Benchmark for gillespite (BaFeSi4O10)

Lattice constant c
- calculated, AM05: 16.35 Å
- calculated, r2SCANh: 16.16 Å
- calculated, optB88-vdW: 16.23 Å
- calculated, RPBE: 16.75 Å
- calculated, hybrid DFT (HSE06): 16.3 Å
- calculated, vdW-DF-cx: 16.19 Å
- calculated, r2SCAN+U: 16.18 Å
- calculated, DFT (r2SCAN): 16.21 Å
- calculated, DFT (PBEsol): 16.23 Å
- calculated, revTPSS: 16.34 Å
- calculated, DFT (PBE): 16.48 Å
- calculated, PBE0: 16.29 Å
- calculated, DFT-LDA: 15.98 Å
- calculated, optB86b-vdW: 16.2 Å
- expt.: 16.08 Å
- expt.: 16.05 Å (gillespite, X-ray diffraction)
- expt.: 16.077 Å (gillespite)

Density
- calculated, r2SCAN+U: 3.35 g/cm³
- expt.: 3.4 g/cm³ (gillespite, X-ray density)
- expt.: 3.33 g/cm³ (gillespite)
- expt.: 3.402 g/cm³ (gillespite)

Lattice constant a
- calculated, vdW-DF3-opt2: 7.544 Å
- calculated, DFT (PBE): 7.581 Å
- calculated, AM05: 7.529 Å
- calculated, hybrid DFT (HSE06): 7.54 Å
- calculated, PBE0: 7.539 Å
- calculated, DFT (r2SCAN): 7.527 Å
- calculated, HSEsol: 7.492 Å
- calculated, DFT (PBEsol): 7.512 Å
- calculated, rev-vdW-DF2: 7.553 Å
- calculated, optB86b-vdW: 7.552 Å
- calculated, rVV10: 7.59 Å
- calculated, DFT-LDA: 7.439 Å
- calculated, BEEF-vdW: 7.603 Å
- calculated, revTPSS: 7.562 Å
- expt.: 7.495 Å (gillespite, X-ray diffraction)

Bulk modulus
- calculated, PBE0, Reuss's bound, as under hydrostatic pressure: 82 GPa
- calculated, PBE0: 88 GPa
- calculated, DFT-LDA: 94.3 GPa
- calculated, revPBE, Reuss's bound, as under hydrostatic pressure: 71.4 GPa
- calculated, AM05, Reuss's bound, as under hydrostatic pressure: 79.6 GPa
- calculated, DFT (r2SCAN): 89.4 GPa
- calculated, DFT (PBEsol): 87.5 GPa
- calculated, DFT (PBE): 81.9 GPa
- calculated, PBE+U: 80.8 GPa
- calculated, hybrid DFT (HSE06): 87.8 GPa
- calculated, optB86b-vdW, Reuss's bound, as under hydrostatic pressure: 80.8 GPa
- calculated, BEEF-vdW: 80.5 GPa
- calculated, BLYP, Reuss's bound, as under hydrostatic pressure: 73.7 GPa
- calculated, revPBE: 75.7 GPa
- expt.: 62 GPa (gillespite I (tetragonal), single crystal, isothermal, static compression)

Volume
- calculated, r2SCAN+U: 14.42 Å³/atom
- calculated, r2SCAN+D4: 14.24 Å³/atom
- calculated, DFT (r2SCAN): 14.37 Å³/atom
- calculated, HSEsol: 14.13 Å³/atom
- calculated, DFT (PBE): 14.8 Å³/atom
- calculated, DFT-LDA: 13.82 Å³/atom
- calculated, hybrid DFT (HSE06): 14.48 Å³/atom
- calculated, revTPSS: 14.6 Å³/atom
- calculated, optB88-vdW: 14.5 Å³/atom
- calculated, PBE0: 14.46 Å³/atom
- calculated, DFT (PBEsol): 14.3 Å³/atom
- calculated, vdW-DF-cx: 14.38 Å³/atom
- calculated, rVV10: 14.64 Å³/atom
- calculated, PBE+U: 14.89 Å³/atom
- expt.: 14.19 Å³/atom (diffraction)